First-principles data

PET-OMat-S (machine-learned potential) predicts that ScAlN2 (space group C2/m) has a ΔH_f of -1.51 eV atom⁻¹. HSE06@PBE predicts that GeZrO3 (space group Pm-3m) has a calculated minimum direct band gap of 3.012 eV. PET-OMAD-S+D3(BJ) (machine-learned potential) predicts that BiSbTe3 (space group Pmc21) has a Voigt–Reuss–Hill shear modulus of 15.83 GPa, a Young's modulus (Voigt–Reuss–Hill average) of 41.67 GPa, a Poisson's ratio ν_H in the Hill approximation of 0.317, an aggregate compressional wave velocity V_P of 2.734 km/s, a polycrystalline transverse sound velocity of 1.417 km/s and an elastic Debye temperature θ_D of 151.8 K. r²SCAN gives Pt3GeSi (space group Cmcm) a DOS near E_F (about ±0.2 eV) of 0.327 states/eV per atom. PBE+D3(BJ) gives TaMoS4 (space group Cm) (-0.75% biaxial strain in the (100) plane) a lattice parameter a of 11.93 angstrom, a unit cell dimension b of 3.210 angstrom, a unit-cell edge length c of 5.569 angstrom, a volumetric mass density of 6.387 g/cm3, an average nearest-neighbor distance ⟨d_NN⟩ of 2.416 angstrom and a distance from molybdenum to the closest atom in its first coordination shell of 2.410 angstrom. PET-OMat-S (machine-learned potential) predicts that MoN (space group P63/mmc) has a K_0 of 356 GPa. As measured, MoN (hexagonal delta, P63mc) has a bulk modulus of 335 GPa (powder, synchrotron XRD in diamond-anvil cell). GGA-PBEsol gives Ca4GeBr4 (space group P-43m) a ΔH_f of -1.42 eV atom⁻¹. GGA-PBEsol gives B2CS (space group R3m) (-2.4% biaxial strain in the (11-20) plane) a volume of 8.6 Å³ per atom. GGA-PBE gives Li7NbO6 (space group R3) a calculated electronic band gap of 3.85 eV. GGA-PBEsol predicts that a sheet of NbSnS4 has a DOS near E_F (about ±0.2 eV) of 0.518 states/eV per atom. TPSS gives In2AlPSb2 (space group Imm2) (remark: doubtful: it includes the strain energy of another functional's geometry) a ΔH_f of -0.12 eV atom⁻¹. LDA predicts that Mg2TiGeO6 (space group R3) (+1% uniaxial strain along [0001]) has a volume of 9.8 Å³ per atom.